Computed values

According to vdW-DF-cx, orthorhombic BaSn2S5 in Pccn, no. 56 has a unit-cell edge length a of 6.673 angstrom, a unit-cell edge length b of 10.643 angstrom and a lattice parameter c of 11.189 angstrom. In experiments on it, a = 6.674, b = 10.607, c = 11.394 Å (293 K, diffraction, on the paper's own axes).

At the PBE+D3 level, tetragonal HoAu2 in I4/mmm, no. 139 shows a unit-cell edge length a of 3.673 angstrom and a lattice parameter c of 8.950 angstrom. Experimentally, HoAu2 (I4/mmm) has a = 3.675 Å (C11 type).

At the revTPSS level, akimotoite (MgSiO3) shows a unit-cell edge length a of 4.756 angstrom and a lattice parameter c of 13.618 angstrom. As measured, it has a = 4.722, c = 13.56 Å (ilmenite, hexagonal setting, powder X-ray diffraction).

According to B3LYP, monoclinic CuHg(SeO3)2 in P21/c, no. 14 (remark: it relaxed far from the starting structure) has a unit-cell edge length a of 7.520 angstrom, a unit-cell edge length b of 11.878 angstrom, a lattice parameter c of 8.098 angstrom and a unit cell parameter beta of 98.23 deg.

According to B3LYP, monoclinic BaIn2O4 in P21/c, no. 14 has a unit-cell edge length a of 10.545 angstrom, a unit-cell edge length b of 5.905 angstrom, a lattice parameter c of 14.677 angstrom and a unit cell parameter beta of 110.44 deg.

At the r²SCAN+rVV10 level, double perovskite Ba2CoWO6 shows a unit-cell edge length a of 8.070 angstrom. When it is measured, a = 8.103 Å (diffraction).

According to r2SCAN, orthorhombic NaBaP3O9 in P212121, no. 19 has a unit-cell edge length a of 5.792 angstrom, a unit-cell edge length b of 11.108 angstrom and a lattice parameter c of 12.354 angstrom. When it is measured, a = 5.785, b = 11.055, c = 12.278 Å (diffraction, on the paper's own axes).

According to PBE0, half-Heusler LiZnN has a unit-cell edge length a of 4.866 angstrom. As measured, it has a = 4.877 Å (fluorite type).

At the RPBE level, Ca2Fe2O5 in Pnma shows a unit-cell edge length a of 5.547 angstrom, a unit-cell edge length b of 15.003 angstrom and a lattice parameter c of 5.645 angstrom. Experimentally, it has a = 5.425, b = 14.784, c = 5.593 Å (300 K, diffraction, on the paper's own axes).

At the PBE0 level, tetragonal PbBrF in P4/nmm, no. 129 shows a unit-cell edge length a of 4.163 angstrom and a lattice parameter c of 7.939 angstrom. As measured, it has a = 4.18, c = 7.59 Å (PbFCl type).

At the vdW-DF2 level, monoclinic NbS2Cl2 in C2/m, no. 12 shows a unit-cell edge length a of 6.468 angstrom, a unit-cell edge length b of 11.459 angstrom, a lattice parameter c of 6.902 angstrom and a unit cell parameter beta of 111.55 deg. Experimentally, it has a = 6.278, b = 11.091, c = 6.693 Å (crystal structure determination, on the paper's own axes).

According to SCAN, ZnAl2O4 spinel in Fd-3m, no. 227 has a unit-cell edge length a of 8.063 angstrom. As measured, it has a = 8.085 Å (diffraction).

At the optB88-vdW level, Ru2Si3 in Pbcn shows a unit-cell edge length a of 11.184 angstrom, a unit-cell edge length b of 9.020 angstrom and a lattice parameter c of 5.592 angstrom. Experimentally, it has a = 10.991, b = 8.905, c = 5.495 Å (diffraction, on the paper's own axes).

According to BLYP, hexagonal ordered Mg0.75Cd0.25 in P63/mmc, no. 194 has a unit-cell edge length a of 6.408 angstrom and a lattice parameter c of 5.099 angstrom. Experiment gives Mg0.75Cd0.25 (P63/mmc) a = 6.27 Å (Ni3Sn type).

According to HSE06, rhombohedral NaBO2 in R-3c, no. 167 has a unit-cell edge length a of 11.883 angstrom and a lattice parameter c of 6.495 angstrom. Experiment gives NaBO2 (R-3c) a = 11.925, c = 6.439 Å (X-ray diffraction).

According to r²SCAN0, LuNi2B2C in I4/mmm has a unit-cell edge length a of 3.452 angstrom and a lattice parameter c of 10.338 angstrom. Measurements on it find a = 3.462 Å (298 K).

At the HSE06 level, AuI in P42/ncm shows a unit-cell edge length a of 4.832 angstrom and a lattice parameter c of 14.123 angstrom. Experiment gives it a = 4.35, c = 13.73 Å (tetragonal, powder).

At the r²SCAN+D3 level, beta-Ag2Te shows a unit-cell edge length a of 7.955 angstrom, a unit-cell edge length b of 4.438 angstrom, a lattice parameter c of 9.024 angstrom and a unit cell parameter beta of 122.42 deg. Experimentally, it has a = 8.162, b = 4.467, c = 8.973 Å (monoclinic beta phase, P21/c setting, on the paper's own axes).

At the PBE+D3 level, hexagonal Bi2Ge3O9 in P63/m, no. 176 shows a unit-cell edge length a of 7.009 angstrom and a lattice parameter c of 10.005 angstrom. When it is measured, a = 7.006, c = 9.786 Å (diffraction).

According to r²SCAN+rVV10, Cu2MnAl Heusler alloy in Fm-3m, no. 225 has a unit-cell edge length a of 5.887 angstrom. Measurements on Cu2MnAl (Fm-3m) find a = 5.95 Å (L21, 298 K).

At the HSEsol level, Cd2SiO4 in Fddd shows a unit-cell edge length a of 5.970 angstrom, a unit-cell edge length b of 9.759 angstrom and a lattice parameter c of 11.735 angstrom. Measurements on it find a = 6.011 Å (single crystal, single-crystal X-ray diffraction, on the paper's own axes).

According to LAK, cubic Ba4Ag3Ge20 in Pm-3n, no. 223 has a unit-cell edge length a of 11.117 angstrom. Experiment gives it a = 10.84 Å (diffraction).

According to r²SCAN+rVV10, tiemannite (HgSe) has a unit-cell edge length a of 6.144 angstrom. In experiments on it, a = 6.08 Å.

At the LDA level, TmFeO3 in Pnma shows a unit-cell edge length a of 5.419 angstrom, a unit-cell edge length b of 7.137 angstrom and a lattice parameter c of 4.917 angstrom. Experimentally, TmFeO3 (Pnma) has a = 5.576, b = 7.584, c = 5.251 Å (diffraction, on the paper's own axes).

At the AM05 level, ScCu2 in I4/mmm shows a unit-cell edge length a of 3.250 angstrom and a lattice parameter c of 8.272 angstrom.

At the PBE0 level, tetragonal BiOI shows a unit-cell edge length a of 3.985 angstrom and a lattice parameter c of 10.071 angstrom. In the lab, it shows a = 4.018, c = 9.168 Å (tetragonal).

At the optB88-vdW level, B2S3-I shows a unit-cell edge length a of 3.958 angstrom, a unit-cell edge length b of 10.771 angstrom, a lattice parameter c of 18.702 angstrom and a unit cell parameter beta of 97.84 deg.

At the HSEsol level, hexagonal Sc5Ga3 in P63/mcm, no. 193 shows a unit-cell edge length a of 8.019 angstrom and a lattice parameter c of 5.914 angstrom. Experiment gives it a = 8.067, c = 6.036 Å (Si3Mn5 type).

According to optB86b-vdW, AuBe5-type ZrNi5 in F-43m has a unit-cell edge length a of 6.652 angstrom. In the lab, it shows a = 6.72 Å.

At the RPBE level, rhombohedral PrAlO3 in R-3c, no. 167 shows a unit-cell edge length a of 5.448 angstrom and a lattice parameter c of 13.197 angstrom. Experimentally, it has a = 5.334, c = 12.984 Å (neutron powder diffraction).

According to PBE0, tetragonal ZrAl3 has a unit-cell edge length a of 3.997 angstrom and a lattice parameter c of 17.236 angstrom. Experimentally, ZrAl3 (I4/mmm) has a = 4.011, c = 17.32 Å (ZrAl3 type (DO23)).

At the r2SCAN level, cubic Cs2AgBiCl6 shows a unit-cell edge length a of 10.813 angstrom. In experiments on it, a = 10.793 Å (293 K, diffraction).